First-principles data

Task: estimate the r2SCAN result for ScNbMoGa (P4mm, No. 99) (+1% (110) biaxial strain).
Answer: lattice constant a 3.346 Å, cell parameter along the c axis 6.348 Å, ρ 7.092 g cm⁻³, mean distance to the closest neighbouring atom 2.783 Å, minimum distance from Mo to its nearest neighbors 2.703 Å and out-of-plane strain ε⊥ for the (110) orientation -0.874 %

Q: What does r2SCAN give for MgZr3 (Pmm2)?
A: The lattice constant a is 3.124 Å, the length of lattice vector b is 5.256 Å, the cell parameter along the c axis is 5.588 Å, the ρ is 5.392 g cm⁻³ and the mean distance to the closest neighbouring atom is 3.124 Å.

Task: estimate the r2SCAN result for Mg2Zn4S2TeSe3 (C2, No. 5).
Answer: lattice constant a 5.748 Å, length of lattice vector b 17.20 Å, cell parameter along the c axis 5.746 Å, ρ 4.319 g cm⁻³, mean distance to the closest neighbouring atom 2.449 Å and angle between the a and c axes of the conventional cell 90.24 deg

Q: What does r2SCAN give for BaO (barium oxide) (P63/mmc, No. 194) (under 6 GPa pressure)?
A: The lattice constant a is 4.408 Å, the cell parameter along the c axis is 5.438 Å, the ρ is 5.564 g cm⁻³, the mean distance to the closest neighbouring atom is 2.545 Å, the minimum distance from O to its nearest neighbors is 2.545 Å and the maximum distance from O to its first-shell neighbors is 2.719 Å.
In the lab, BaO (Fm-3m) at ambient pressure shows a density of 5.992 g/cm³.

Task: estimate the r2SCAN result for Na2Ga2OSe3 (C2, No. 5) (uniaxial strain ∥ [010]: -0.5%).
Answer: lattice constant a 10.47 Å, length of lattice vector b 6.353 Å, cell parameter along the c axis 6.143 Å, ρ 4.085 g cm⁻³, mean distance to the closest neighbouring atom 2.197 Å and minimum distance from Se to its nearest neighbors 2.393 Å

Q: What does r2SCAN give for Hg2CdSeTe2 (Imm2, No. 44) (under 3 GPa pressure)?
A: The lattice constant a is 4.485 Å, the length of lattice vector b is 4.480 Å, the cell parameter along the c axis is 18.72 Å, the ρ is 7.486 g cm⁻³, the mean distance to the closest neighbouring atom is 2.708 Å and the avg. NN distance at the Cd site (4 neighbors) is 2.701 Å.

Q: What does r2SCAN give for AgInSn (I4mm, No. 107)?
A: The lattice constant a is 3.247 Å, the cell parameter along the c axis is 13.05 Å, the ρ is 8.242 g cm⁻³ and the mean distance to the closest neighbouring atom is 3.036 Å.

Task: estimate the r2SCAN result for BeZn3Te4 (P-4m2).
Answer: lattice constant a 4.237 Å, cell parameter along the c axis 12.05 Å, ρ 5.492 g cm⁻³, mean distance to the closest neighbouring atom 2.583 Å, minimum distance from Te to its nearest neighbors 2.504 Å and maximum distance from Te to its first-shell neighbors 2.637 Å

Q: What does r2SCAN give for rhombohedral barium titanate?
A: The lattice constant a is 5.680 Å, the cell parameter along the c axis is 6.993 Å, the ρ is 5.947 g cm⁻³, the mean distance to the closest neighbouring atom is 2.052 Å, the minimum distance from O to its nearest neighbors is 1.871 Å and the maximum distance from O to its first-shell neighbors is 2.164 Å.
Measurements on it find a = 5.654, c = 6.953 Å (diffraction). Measurements on BaTiO3 (phase not stated) find a density of 6.017 g/cm³ (annealed commercial powder, X-ray diffraction).

Task: estimate the r2SCAN result for Al5PAsSb3 (R3m).
Answer: lattice constant a 4.197 Å, cell parameter along the c axis 51.57 Å, ρ 3.839 g cm⁻³ and mean distance to the closest neighbouring atom 2.519 Å

Task: estimate the r2SCAN result for PtSiS (Pca21, No. 29) (under 10 GPa pressure).
Answer: lattice constant a 5.694 Å, length of lattice vector b 5.772 Å, cell parameter along the c axis 5.643 Å, ρ 9.139 g cm⁻³, mean distance to the closest neighbouring atom 2.240 Å and minimum distance from S to its nearest neighbors 2.189 Å

Task: estimate the r2SCAN result for ordered MgHf0.5Ti0.5O3 (R3, No. 146) (uniaxial strain ∥ [0001]: +1.5%).
Answer: lattice constant a 5.148 Å, cell parameter along the c axis 14.17 Å, ρ 5.683 g cm⁻³, mean distance to the closest neighbouring atom 1.964 Å, minimum distance from Hf to its nearest neighbors 1.997 Å and maximum distance from Hf to its first-shell neighbors 2.204 Å